Q: What does DFT-PBEsol give for Ba₂TlVO₆ in I4/m?
A: The formation energy per atom is -2.26 eV/atom.

Q: What does MACE-MPA-0 (machine-learned potential) give for CsRbHOCl in P1 ((001) in-plane biaxial strain of +1.5%, no out-of-plane cell relaxation) (remark: without LO-TO splitting)?
A: The top zone-centre optical mode is 3690 cm⁻¹.

Task: estimate the DFT-r2SCAN result for Ga₃Al₂BN₆ in P3m1.
Answer: formation energy per atom -0.89 eV/atom

Q: What does HISS give for NiSn in P6₃/mmc?
A: The volume is 16.6 Å³ per atom.
Experimentally, NiSn (P63/mmc) has a volume of 18.18 Å³/atom (diffraction).

Task: estimate the DFT-r2SCAN result for Ta₅Au in P2/m.
Answer: volume 17.8 Å³ per atom

Task: estimate the DFT-r2SCAN result for V₂Pd in P4/nmm (remark: without LO-TO splitting).
Answer: top zone-centre optical mode 333 cm⁻¹

Task: estimate the optB88-vdW result for Y₂LuAlS₆ in R3.
Answer: calculated direct band gap 2.408 eV

Task: estimate the MACE-MPA-0 (machine-learned potential) result for SrAlGaSe₄ in Ama2.
Answer: formation energy per atom -1.18 eV/atom